Q: What does DFT (PBEsol) give for minium (O4Pb3) ((100) in-plane biaxial strain of +1%)?
A: The conduction-band effective mass is 0.36 m_e.

In the lab, unstrained CSi (alpha, wurtzite, P63mc) shows an electron mass of 0.6 m_e (300 K).
Q: What does GFN1-xTB (tight binding) give for 36H-CSi (ε_biax = -2.25% in the (0001) plane, all other strains zero)?
A: The conduction-band effective mass is 0.74 m_e.

Q: What does HSE06 hybrid DFT give for Al2BGaInP5 (#8)?
A: The conduction-band effective mass is 0.35 m_e.

Q: What does HSE06 hybrid DFT give for K2O6TiZr (#8) (uniaxial strain ε = -0.8% along [100])?
A: The conduction-band effective mass is 1.50 m_e.

Task: estimate the vdW-DF-cx result for Al3As4In2P (#44).
Answer: conduction-band effective mass 0.09 m_e

Task: estimate the TM result for C26H12S8 (#2) (remark: doubtful).
Answer: conduction-band effective mass 3.14 m_e

Task: estimate the DFT (PBEsol) result for Pb3Se2SnTe2 (#160) (remark: doubtful: the gap is so narrow that the bands may be inverted).
Answer: conduction-band effective mass 0.11 m_e

Task: estimate the DFT (PBEsol) result for Mg3Se2Te (#71) ((010) in-plane biaxial strain of -1%).
Answer: conduction-band effective mass 0.26 m_e

Task: estimate the PBEsol+D3(BJ) result for CdF3Na (#221).
Answer: conduction-band effective mass 0.47 m_e

Task: estimate the r2SCAN meta-GGA result for Hg3S5Zn2 (#119) (uniaxial strain ε = -0.5% along [001]).
Answer: conduction-band effective mass 0.09 m_e

Q: What does HSE06 hybrid DFT give for Cl2PbSSr (#10)?
A: The conduction-band effective mass is 0.56 m_e.

Task: estimate the r2SCAN meta-GGA result for AgBC4N4 (#215) (uniaxial strain ε = -1.6% along [001]).
Answer: conduction-band effective mass 2.55 m_e

As measured, InGaP2 (alloy, F-43m) has an electron mass of 0.092 m_e (film, optically detected cyclotron resonance).
Task: estimate the mBJ result for CuAu-ordered InGaP2 (P-4m2) (+2.4% biaxial strain in the (001) plane).
Answer: conduction-band effective mass 0.15 m_e

Q: What does HSE06+D3(BJ) give for C23H12F3NO6Se4 (P-1) (on the lattice of C23H12F3NO6S4) (remark: doubtful)?
A: The conduction-band effective mass is 5.60 m_e.

Task: estimate the DFT (PBEsol) result for Zn4Sn3SiP8 (C2) (+1.2% biaxial strain in the (001) plane) (remark: doubtful).
Answer: conduction-band effective mass 0.25 m_e

Q: What does DFT (PBEsol) give for Zn4SSe3 (Amm2) (-1% uniaxial strain along [010])?
A: The conduction-band effective mass is 0.11 m_e.

Task: estimate the r2SCAN meta-GGA result for AsBiCa2OSr2 (#107) ((110) in-plane biaxial strain of +1.5%).
Answer: conduction-band effective mass 0.24 m_e

Task: estimate the r2SCAN+rVV10 result for B2CaF8 (#164).
Answer: conduction-band effective mass 0.90 m_e

Task: estimate the rVV10 result for monoclinic benzene (C6H6) (#14) ((001) in-plane biaxial strain of +3%).
Answer: conduction-band effective mass 1.39 m_e

Task: estimate the TASK result for AgLiSc2Se4 (#82).
Answer: conduction-band effective mass 1.40 m_e

Q: What does rVV10 give for naphthalene (C10H8) (at a pressure of 0.5 GPa)?
A: The conduction-band effective mass is 3.19 m_e.

Task: estimate the DFT (PBEsol) result for BIn2N4Sc (#160).
Answer: conduction-band effective mass 0.13 m_e

Q: What does DFT (PBEsol) give for Sr2V2O7 (Cmcm)?
A: The conduction-band effective mass is 0.97 m_e.

Q: What does HSE06 hybrid DFT give for MgO3Si post-perovskite (#63)?
A: The conduction-band effective mass is 0.39 m_e.

Q: What does BEEF-vdW give for RbPH (P1)?
A: The conduction-band effective mass is 0.55 m_e.

Q: What does r2SCAN meta-GGA give for F6Fr2Ni (#225) ((001) in-plane biaxial strain of +1.5%) (remark: doubtful)?
A: The conduction-band effective mass is 5.77 m_e.

Q: What does rev-vdW-DF2 give for Al2Mg2Se5 (#164) (at a pressure of 3 GPa)?
A: The conduction-band effective mass is 0.17 m_e.

Task: estimate the optB88-vdW result for C5H8Te3 (#15).
Answer: conduction-band effective mass 0.94 m_e

Q: What does DFT (PBEsol) give for AsGa2In2P3 (#6) (remark: doubtful: the gap is so narrow that the bands may be inverted)?
A: The conduction-band effective mass is 0.05 m_e.

Task: estimate the r2SCAN meta-GGA result for half-Heusler GeNiTi (#216) (uniaxial strain ε = +0.8% along [111]).
Answer: conduction-band effective mass 0.95 m_e

Task: estimate the DFT (PBEsol) result for CdMgS4Zn2 (#121) ((001) in-plane biaxial strain of +0.75%).
Answer: conduction-band effective mass 0.18 m_e

Q: What does r2SCAN meta-GGA give for BaPb4Te5 (Immm) (remark: doubtful)?
A: The conduction-band effective mass is 0.17 m_e.